With LDA, we obtain for tetrataenite (FeNi) (-2% strain applied along the [110] axis) a volume of 10.3 Å^3/atom. Experimentally, unstrained FeNi (P4/mmm) has a volume of 11.49 Å³/atom (diffraction).
Calculations on tetragonal ordered Hf0.4Ti0.6N (I4/mmm, tetragonal) (+2.25% strain applied along the [100] axis) with PBEsol yield a volume of 10.4 Å^3/atom.
Calculations on In2CS (P3m1) with PBEsol yield a volume of 20.6 Å^3/atom.
Calculations on pyrochlore Pb2Ta2O7 (Fd-3m) with PBEsol yield a volume of 13.9 Å^3/atom.
Calculations on hexagonal SnSSe (P63mc, hexagonal) with LDA+SOC yield a volume of 22.0 Å^3/atom.
Calculations on trigonal HfMoN2 (P-3m1, trigonal) with PBEsol+SOC yield a volume of 10.7 Å^3/atom.
Calculations on LiYAgP2 (Pmmm) (-1% uniaxial strain along [010]) with PET-MAD-S 1.6 (machine-learned potential) (remark: doubtful: it relaxed to a cell whose proportions differ from the given one's by over 8%) yield a volume of 17.5 Å^3/atom.
With rev-vdW-DF2, we obtain for trigonal Cd2Bi2Te5 (P-3m1, trigonal) (+0.75% strain applied along the [1-100] axis) a volume of 33.8 Å^3/atom.
With MACE-MPA-0 (machine-learned potential), we obtain for orthorhombic Pt3In3Sn2 (Pmm2, orthorhombic) (under biaxial strain of +1% in the (100) plane) a volume of 23.1 Å^3/atom.
Calculations on Os2Si3 (Pbcn) (+3% biaxial strain in the (001) plane) with PET-MAD-S 1.6 (machine-learned potential) yield a volume of 14.7 Å^3/atom. Experiment gives unstrained Os2Si3 (Pbcn) a volume of 13.74 Å³/atom (diffraction).
Calculations on low-cristobalite gallium(III) phosphate (+0.8% strain applied along the [010] axis) with PBEsol yield a volume of 14.3 Å^3/atom. In the lab, unstrained GaPO4 (C2221) shows a volume of 13.89 Å³/atom (diffraction).
With LDA, we obtain for trigonal ordered Si0.5Ge0.25Sn0.25 (P3m1, trigonal) (-3% strain applied along the [11-20] axis) a volume of 23.1 Å^3/atom.
With MACE-MPA-0 (machine-learned potential), we obtain for cubic BaCd3O4 (Pm-3m, cubic) a volume of 15.8 Å^3/atom.
With PBEsol, we obtain for cubic AlCu (Pm-3m, cubic) a volume of 12.9 Å^3/atom. In the lab, AlCu (C2/m) shows a volume of 14.03 Å³/atom (diffraction).
Calculations on Zr2Te3 (R-3) with MACE-MPA-0 (machine-learned potential) yield a volume of 28.7 Å^3/atom.
With MACE-MPA-0 (machine-learned potential), we obtain for PtNi3GeSi3 (Pm) (-1% uniaxial strain along [100]) a volume of 13.3 Å^3/atom.
Calculations on tau2-Cr3Al9Si with PBE yield a volume of 14.7 Å^3/atom.
Calculations on zinc-blende indium monoantimonide (F-43m, cubic) (-0.5% strain applied along the [111] axis) with PET-MAD-S 1.6 (machine-learned potential) yield a volume of 34.9 Å^3/atom. In the lab, unstrained InSb (F-43m) shows a volume of 33.85 Å³/atom (diffraction).
With MACE-MPA-0 (machine-learned potential), we obtain for monoclinic ordered Sn0.25Ge0.75O2 (C2/m, monoclinic) a volume of 10.4 Å^3/atom.
With SevenNet-l3i5 (machine-learned potential), we obtain for NaScO2 (I41/amd) a volume of 11.7 Å^3/atom. In experiments on NaScO2 (R-3m), the volume is 11.77 Å³/atom (diffraction).
Calculations on orthorhombic NbW2RuO8 (Cmmm, orthorhombic) with PET-OMat-S (machine-learned potential) (remark: doubtful: it relaxed to a cell whose proportions differ from the given one's by over 8%) yield a volume of 12.0 Å^3/atom.
With PET-OMat-S (machine-learned potential), we obtain for monoclinic ZnAl6SiN8 (Pm, monoclinic) a volume of 10.6 Å^3/atom.
Calculations on trigonal Pt3S4Se2 (P-3m1, trigonal) (under biaxial strain of +1.5% in the (0001) plane) with rVV10 yield a volume of 20.2 Å^3/atom.
Calculations on Mg2GeO4 (P-3m1) with PET-MAD-S 1.6+D3(BJ) (machine-learned potential) yield a volume of 10.8 Å^3/atom. Experimentally, Mg2GeO4 (Fd-3m) has a volume of 10.01 Å³/atom (diffraction).